Simulation summary

1. eta-carbide-type Cu₂Ti₄O: r²SCAN+rVV10 density of electronic states g(E) within roughly 0.4 eV on either side of the Fermi level 0.624 states/eV per atom, spin polarization near EF -20.98 %, largest atomic spin magnetic moment 0.412 Bohr magnetons
2. RhIr₃La₂Si₄ (C222), Al replacing Si (Al_Si) (next to 4 Ir and 1 Si), 1 of 12 replaced: r²SCAN+D3(BJ) density of electronic states g(E) within roughly 0.4 eV on either side of the Fermi level 0.392 states/eV per atom
3. PtCuNi₂Co (C2): DFT-PBEsol mean atomic volume 11.6 Å³/atom
4. Zr₄Mg₃ (I4/mmm), (001) face, d_slab = 16.9 Å: DFT-PBEsol γ_surf 0.96 J/m^2
5. Al₄Ca (I4/mmm), Cd replacing Ca (Cd_Ca), 1 of 9 replaced: r²SCAN+SOC substitution energy E_sub 2.31 eV
6. α-copper pyrovanadate: DFT (r2SCAN) (remark: not the ground state) net magnetic moment μ 0.18 Bohr magnetons per atom
7. InGa2Al2P5 (I-4m2): DFT (r2SCAN) a 3.921 angstrom, unit cell dimension c 27.84 angstrom
8. ZnGePAs (I212121), B substituting for Ge, 1 in 8: DFT-PBEsol substitution energy E_sub 0.84 eV
9. Al₂Ga₃N₄P (Cm), Hg replacing Al (Hg_Al) (site 1 of 2), 1 of 6 replaced: hybrid DFT (HSE06) theoretical largest spacing between adjacent energy levels near the Fermi level 0.555 eV, theoretical E_gap (HOMO-LUMO) 0.000 eV
10. Bi6MoO12 (R-3): PET-MAD-S 1.6 (machine-learned potential) incompressibility 66 GPa
11. BiSbSeTe₂ (Cm), sheet, 1 ML: r²SCAN+D3(BJ) (remark: doubtful) VBM depth below vacuum 5.74 eV
12. Sc₈C₂BiPb₃ (Amm2): DFT (r2SCAN) mean nearest-neighbour (NN) distance of bismuth for a coordination number of 9 3.155 angstrom
13. SnLi₄SiS₆ (P1): TASK theoretical energy band gap 3.51 eV
14. AlSr₃O₄F (I4/mcm), Cd replacing Al (Cd_Al), 1 of 4 replaced: DFT (r2SCAN) total spin magnetic moment of the cell 1.003 Bohr magnetons, largest atomic spin magnetic moment 0.196 Bohr magnetons
15. 3R-silver indium oxide, Sb replacing Ag (Sb_Ag), 1 of 7 replaced: rev-vdW-DF2 (remark: doubtful: differences from other cells or methods may come from unequal k-meshes, smearings or other settings) largest atomic spin magnetic moment 0.426 Bohr magnetons
16. Ni₃Pt₂Co₂ (R3̄m), (112̄0) face, d_slab = 6.5 Å: DFT-PBEsol net magnetic moment μ 0.96 Bohr magnetons per atom
17. cubic gadolinium oxide, Rh replacing Gd (Rh_Gd) (site 1 of 2), 1 of 16 replaced: B3LYP theoretical largest spacing between adjacent energy levels near the Fermi level 4.134 eV, theoretical E_gap (HOMO-LUMO) 4.134 eV, total spin magnetic moment of the cell 105 Bohr magnetons, largest atomic spin magnetic moment 6.910 Bohr magnetons [observed: undoped Gd2O3 (Ia-3): band gap 5.4 eV (at an unstated temperature)]
18. TaPt2S5Te (Cm): rev-vdW-DF2 formation energy -0.54 eV atom⁻¹
19. TiSnO₃ (P1̄), Ga replacing Ti (Ga_Ti), 1 of 6 replaced: hybrid DFT (HSE06) theoretical largest spacing between adjacent energy levels near the Fermi level 1.607 eV, theoretical E_gap (HOMO-LUMO) 0.000 eV [observed: undoped TiSnO3 (R-3): band gap 1.82 eV (powder, diffuse reflectance)]
20. Co₄Mn (I4/m): DFT-PBEsol (remark: doubtful) density of electronic states g(E) within roughly 0.2 eV on either side of the Fermi level 1.347 states/eV per atom, spin polarization near EF -28.64 %, polycrystalline shear modulus in the Voigt-Reuss-Hill approximation 140.1 GPa, modulus of elasticity (Hill average) 341.6 GPa, stiffness matrix element C11 356.9 GPa, stiffness matrix element C12 103.2 GPa
21. ZnHg2In3P3S3 (Cm): DFT-PBEsol (remark: doubtful: the gap is so narrow that the bands may be inverted) mh* (harmonic average over directions) 0.127 m0
22. Ga₂RhSr₆ (P31m), In replacing Ga (In_Ga), 1 of 6 replaced: hybrid DFT (HSE06) substitution energy E_sub -0.30 eV
23. ZrPdAg (I4mm), (110) surface, 12.3 Å film: DFT (LDA) (remark: doubtful: it includes the strain energy of another functional's geometry) γ_surf 1.65 J/m^2
24. PdPtRhCr (Pm), neutral vacant Pd site (Va_Pd), 32-atom supercell: DFT-PBEsol density of electronic states g(E) within roughly 0.4 eV on either side of the Fermi level 1.013 states/eV per atom, spin polarization near EF -0.37 %, total spin magnetic moment of the cell 0.130 Bohr magnetons, largest atomic spin magnetic moment 1.663 Bohr magnetons
25. InGa3AsPSb2 (I212121): DFT (r2SCAN) formation energy -0.30 eV atom⁻¹
26. AlGa₂BAs₄ (R3m), (112̄0) face, d_slab = 9.6 Å: r²SCAN+D4 γ_surf 0.72 J/m^2
27. UNa₄O₅ (I4/m), (001) face, d_slab = 4.6 Å: PBEsol+U theoretical Eg (direct) 2.974 eV
28. RaN2 (C2/c), (010) surface, 4.5 Å film: rMS-RPBEl (remark: doubtful: it includes the strain energy of another functional's geometry) γ_surf 0.49 J/m^2
29. BiTaNa₂O₆ (R3), Pb replacing Na (Pb_Na) (site 2 of 2), 1 of 8 replaced: TASK theoretical largest spacing between adjacent energy levels near the Fermi level 1.880 eV, theoretical E_gap (HOMO-LUMO) 0.000 eV
30. IrYGe (Pnma), (010) face, d_slab = 6.4 Å: DFT-PBEsol theoretical energy band gap 0.00 eV
31. GaRu₄Ti₅ (P4/mmm), neutral Ru on the Ga site (Ru_Ga), 40-atom supercell: DFT-PBEsol density of electronic states g(E) within roughly 0.4 eV on either side of the Fermi level 0.477 states/eV per atom
32. ordered Sc₀.₈₇₅Al₀.₁₂₅N (R3̄m): hybrid DFT (HSE06) theoretical largest spacing between adjacent energy levels near the Fermi level 1.024 eV, theoretical E_gap (HOMO-LUMO) 1.024 eV